Calculated properties

1. spinel CdCr2S4 (space group Fd-3m): GGA-PBEsol length of lattice vector a 10.16 Å, crystallographic density Dx 4.369 g cm⁻³, ⟨dNN⟩ 2.401 Å [experimental value: a = 10.247 Å (cubic spinel, 300 K, X-ray diffraction), density 4.23 g/cm³ (spinel)]
2. urea (CH4N2O) (space group P-421m): AFQMC E_coh per atom 4.202 eV/atom
3. SrIrIn (space group Pnma, No. 62): r2SCAN+rVV10 enthalpy of formation -0.43 eV/atom
4. KSeO4 (space group P-1, No. 2): r²SCAN average volume per atom 17.0 A^3/atom
5. NaFe2BiO6 (space group R3), spins ferromagnetic: HLE17 maximum spin magnetic moment on a single atom 3.673 Bohr magnetons
6. RuIrNi4Al2C (space group P4/mmm, No. 123), +3.6% uniaxial strain along [110], other dimensions held: GGA-PBEsol near-Fermi-level density of states (DOS, window half-width ≈ 0.4 eV) 0.662 states/eV per atom, E_strained − E_unstrained 13.87 meV per atom, axial stress under uniaxial loading (tensile positive) 10.22 GPa
7. Mn3Ni (space group I4/mmm, No. 139), at 2 GPa: GGA-PBEsol (remark: doubtful) calculated energy gap 0.00 eV
8. MnNi7 (space group Fm-3m), at 8 GPa: OFR2 net magnetization 0.98 μB/atom
9. lithium barium orthosilicate (Li2BaSiO4) (space group I-42m, No. 121), -2% biaxial strain in the (100) plane: GGA-PBEsol strong optical absorption onset E_onset at 10 μm⁻¹ 6.027 eV, 589 nm reflectivity 9.136 %, optical constant n at 589 nm 1.866, absorption index k at 589 nm 0.000, optical constant n at 193 nm 2.400, absorption index k at 193 nm 0.255
10. ScNi2 (space group Fd-3m), +2% uniaxial strain along [001]: r2SCAN-L near-Fermi-level density of states (DOS, window half-width ≈ 0.2 eV) 0.729 states/eV per atom
11. La2Ir4GeSi3 (space group P-4m2, No. 115): PET-MAD-S 1.6 (machine-learned potential) average volume per atom 17.8 A^3/atom
12. magnesium arsenide (Mg3As2) (space group C2/m, No. 12): SOGGA11 enthalpy of formation -0.86 eV/atom [experimental value: Mg3As2 (phase not stated): formation enthalpy -0.7701 eV/atom (298 K)]
13. Li4LuSc3Te8 (space group C2/m, No. 12): MS1 (remark: doubtful: it includes the strain energy of another functional's geometry) enthalpy of formation -1.25 eV/atom
14. dibarium trisilicate (Ba2Si3O8) (space group P21, No. 4), -0.75% biaxial strain in the (001) plane: rigid-ion Morse (force field) E_strained − E_unstrained 0.371 meV per atom, average in-plane normal stress (+ tensile, − compressive) -0.483 GPa
15. GaAsS4 (space group I-4, No. 82), on the lattice of InAsS4: HISS+SOC elastic modulus C33 38.73 GPa, elastic modulus C44 19.70 GPa, VRH Poisson's ratio 0.146, polycrystalline longitudinal sound velocity 3.425 km s⁻¹, aggregate shear-wave velocity VS 2.205 km s⁻¹, Debye temperature derived from elastic moduli 242.3 K
16. LaFe2Si (space group P63/mmc, No. 194): r²SCAN net magnetization 0.80 μB/atom
17. Ca2Cu6P5 (space group I4/mmm, No. 139), -2.4% biaxial strain in the (001) plane: r²SCAN near-Fermi-level density of states (DOS, window half-width ≈ 0.4 eV) 0.190 states/eV per atom, E_strained − E_unstrained 10.40 meV per atom, average in-plane normal stress (+ tensile, − compressive) -4.488 GPa
18. Mn2Rh3As (space group P-3m1, No. 164): TM average volume per atom 13.8 A^3/atom
19. Sr2Ru2CP2 (space group C2/m, No. 12): optB88-vdW near-Fermi-level density of states (DOS, window half-width ≈ 0.2 eV) 0.509 states/eV per atom
20. iron monoaluminide (FeAl) (space group Pm-3m, No. 221), +1.6% biaxial strain in the (111) plane: LDA net magnetization 0.31 μB/atom
21. Sc5Co4Pb (space group P4/mmm, No. 123): LDA net magnetization 0.00 μB/atom
22. Ti2TaMoNi2 (space group P4mm, No. 99): EAM (force field) (remark: doubtful: it relaxed to a cell whose proportions differ from the given one's by over 8%) Hill shear modulus 50.62 GPa, VRH Young's modulus 135.8 GPa, elastic modulus C11 180.3 GPa, elastic modulus C12 119.7 GPa, elastic modulus C13 129.4 GPa, elastic modulus C33 164.7 GPa
23. trifluoroiodomethane (CIF3) (space group Cmc21, No. 36), +1.5% biaxial strain in the (010) plane, other dimensions held: HSE06+BSE Eb^exc of the direct-exciton ground state 2.563 eV, energy of the first bright exciton 3.783 eV
24. SrPbW2O8 (space group I-4, No. 82): TPSS enthalpy of formation -2.24 eV/atom